Experiment gives ZrO2 (tetragonal, P42/nmc) a mean surface energy of 0.9 J/m² (powder, nanostructure, surface enthalpy, nanocrystalline, area from XRD crystallite size, oxide melt solution calorimetry). According to LDA, a (100) slab of t-ZrO$_2$ (5.4 Å film) (remark: doubtful: it includes the strain energy of another functional's geometry) has a surface energy of 2.03 J/m². At the PBEsol level, a neutral W vacancy in TaW2N3 (P-6m2) (24-atom cell, from the pure elements) (remark: doubtful: it includes the strain energy of another functional's geometry) shows a formation energy of -1.35 eV. In experiments on Ga3Te2Se (alloy, C2/m), the band gap is 1.78 eV (nanostructure, room-temperature photoluminescence). According to HSE06@PBE, a free-standing 2D crystal of monoclinic Ga$_3$Te$_2$Se (Cm, #8) (1 layer) has a calculated band gap of 2.18 eV. According to r²SCAN+rVV10, a neutral selenium-site vacancy in a sheet of WSSe (under -1% of biaxial strain in its plane, 36-atom cell, from the pure elements) (remark: doubtful: it includes the strain energy of another functional's geometry) has a formation energy of 2.53 eV. According to MEAM (force field), orthorhombic Ni$_3$Pd (Pmmn, #59) has a volume of 12.1 Å³ per atom. According to r2SCAN, the (110) surface of L10 CoNi (P4/mmm) (5.1 Å film) has a magnetic moment of 1.32 μB per atom. Experimentally, Ni (Fm-3m) has a volume of 10.94 Å³/atom (293 K, diffraction). At the revTPSS level, face-centered cubic Ni (remark: doubtful: the cell isn't fully relaxed) shows a volume of 10.4 Å³ per atom. According to HSE06@PBE, the (111) surface of vacancy-ordered double perovskite Cs2SnBr6 (Fm-3m) (18.7 Å film) has a calculated smallest direct gap of 2.609 eV. Measurements on bulk C (phase not stated) find a band gap of 5.47 eV (indirect). According to SCC-DFTB+LJ (tight binding), a (101) slab of bct C (I4/mmm, #139) (4.3 Å film, hydrogen-capped) has a calculated band gap of 7.82 eV. Measurements on BAs (F-43m) find a density of 5.22 g/cm³. According to rev-vdW-DF2, hexagonal BAs (P6$_3$/mmc, #194) has a lattice constant a of 3.389 Å, a lattice constant c of 7.324 Å, a density of 3.909 g/cm³, a mean distance to the nearest neighbour of 1.957 Å and a mean spacing of the layers of 3.662 Å. Experimentally, InMnNi2 (Fm-3m) has an ordered moment of 3.7 μB (for Mn, 15 K, XMCD). According to AM05, Heusler InMnNi$_2$ has a density of states within about 0.2 eV of the Fermi level of 0.691 states/eV per atom, a mean Fermi velocity of 4.643 10⁵ m/s, a spin polarisation near the Fermi level of -33.73 % and a largest spin moment on one atom of 3.550 μB. According to HSE06, Ga substituting for W in a sheet of WMoS4 (25% Ga) has an electron affinity of 5.47 eV. At the LDA level, monoclinic Mo$_2$S$_3$Te (Cm, #8) shows a hole mass (harmonic mean over directions) of 0.999 m_e. According to PBEsol, a (10$\bar{1}$0) slab of hcp Sc (P6$_3$/mmc, #194) (8.6 Å film) (remark: doubtful: it includes the strain energy of another functional's geometry) has a surface energy of 1.31 J/m². At the LDA level, phosphorus-site germanium (site 2 of 2) in orthorhombic B$_5$P$_3$As$_2$ (Imm2, #44) (1 in 9) shows a calculated widest gap near the Fermi level of 0.989 eV and a calculated gap between filled and empty levels of 0.000 eV. At the HSE06 level, tetragonal LaGe$_2$TaO$_8$ (I$\bar{4}$m2, #119) shows a calculated band gap of 4.65 eV. According to r²SCAN+D4, a (11$\bar{2}$0) slab of trigonal AlGaAs$_2$ (P3m1, #156) (8.0 Å film) has an ionization energy of 5.61 eV. At the SevenNet-0 (machine-learned potential) level, cubic GaAgKCsF$_6$ (F$\bar{4}$3m, #216) shows a shear modulus (Hill average) of 8.52 GPa, a Young's modulus (Hill average) of 24.01 GPa, a highest zone-centre vibration of the computed cell of 471.2 cm⁻¹, a Poisson's ratio (Hill average) of 0.409, a longitudinal speed of sound in a polycrystal of 3.525 km/s and a transverse speed of sound in a polycrystal of 1.381 km/s. At the PBEsol level, the (11-20) surface of Co3Ge2 (P-6m2) (5.8 Å film) shows a surface energy of 1.73 J/m². According to r2SCAN, orthorhombic HgCd$_4$Te$_3$Se$_2$ (Imm2, #44) has a hole mass (harmonic mean over directions) of 0.157 m_e and an energy of mixing from Cd4HgTe5 and Cd4HgSe5 in the Imm2 structure of 11.95 meV/atom. According to PBEsol, a (001) slab of cubic Ag (Fm$\bar{3}$m, #225) (10.1 Å film) has a mean distance to the nearest neighbour of 2.842 Å, a distance between the film's outermost nuclei of 8.030 Å and a shortest distance between two atoms of 2.836 Å. At the PBEsol level, niobium-site tantalum in hexagonal Nb$_2$CP (P6$_3$/mmc, #194) (1 in 16) shows a substitution energy of 0.10 eV. According to LDA, cubic Ga$_3$BAs$_4$ (P$\bar{4}$3m, #215) has a calculated band gap of 0.62 eV. At the LDA level, 1T-PtSSe shows a volume of 17.8 Å³ per atom. According to optB88-vdW, neutral selenium on the sulfur site (site 7 of 7) in trigonal W$_2$Ta$_2$S$_7$Se (P3m1, #156) (36-atom cell) has a density of states within about 0.4 eV of the Fermi level of 0.328 states/eV per atom. According to PBEsol, a (010) slab of orthorhombic Hf$_3$P$_2$ (Pnma, #62) (3.6 Å film) has a surface energy of 2.19 J/m². At the r²SCAN+D3(BJ) level, a free-standing 2D crystal of rhombohedral In$_2$TeSe (R3m, #160) (2 layers) (remark: doubtful) shows an ionization energy of 5.29 eV. At the LDA level, Li6VBr8 (Fm-3m) shows an electron effective mass of 1.01 electron masses. At the PBE level, tetragonal Si$_3$Sn (P$\bar{4}$m2, #115) (under +1.6% of biaxial strain in the (001) plane) shows a lattice constant a of 4.128 Å and a lattice constant c of 5.720 Å. At the PBEsol level, the (100) surface of TiMnSi2 (Pmn21) (7.5 Å film) shows a surface energy of 2.10 J/m². At the MACE-MPA-0 (machine-learned potential) level, trigonal Zn$_3$Cd$_2$MgO$_6$ (P31m, #157) shows a volume of 13.8 Å³ per atom. According to PBEsol, rhombohedral SbFeO$_3$ (R3c, #161) has a largest spin moment on one atom of 3.624 μB.